First-principles data

cubic CsCuMoS4 (space group F-43m) / PET-OMat-S (machine-learned potential) / mean atomic volume: 39 Å3/atom
tetragonal SiWO5 (space group I4mm), external pressure of 8 GPa / PET-OMAD-S (machine-learned potential) / mean atomic volume: 14 Å3/atom
cubic Mn2SiO4 (space group Fd-3m) / DFT (PBEsol) (remark: not the ground state) / mean atomic volume: 10 Å3/atom [observed: Mn2SiO4 (Pnma): volume = 11.62 Å³/atom (diffraction)]
tetragonal WMoO6 (space group P4/n) / PET-OMat-S (machine-learned potential) / mean atomic volume: 14 Å3/atom
Li2PdIn (space group F-43m), +1% uniaxial strain along [111] / RPBE / mean atomic volume: 17 Å3/atom
orthorhombic PtSi (space group Pnma), (010) biaxial strain, ε = -0.75% / MACE-MPA-0 (machine-learned potential) / mean atomic volume: 15 Å3/atom [observed: unstrained PtSi (Pnma): volume = 14.79 Å³/atom (diffraction)]
orthorhombic Li4TeSeO8 (space group Amm2), (001) biaxial strain, ε = -1.5% / MACE-MPA-0+D3(BJ) (machine-learned potential) / mean atomic volume: 11 Å3/atom
orthorhombic AuCuSn8 (space group C222) / SevenNet-l3i5 (machine-learned potential) / mean atomic volume: 25 Å3/atom
rhombohedral InGa6As7 (space group R3m), (11-20) biaxial strain, ε = -1.6% / PET-MAD-S 1.6+D3(BJ) (machine-learned potential) / mean atomic volume: 23 Å3/atom
BiTeCl (space group P63mc), -1% biaxial strain in the (0001) plane / PBE+D3(BJ) / mean atomic volume: 32 Å3/atom
monoclinic Ba2YCu5S6 (space group C2/m), (100) biaxial strain, ε = -1.5% / MACE-MPA-0 (machine-learned potential) / mean atomic volume: 20 Å3/atom
orthorhombic MgZnO2 (space group Pmn21) / PET-MAD-S 1.6 (machine-learned potential) / mean atomic volume: 12 Å3/atom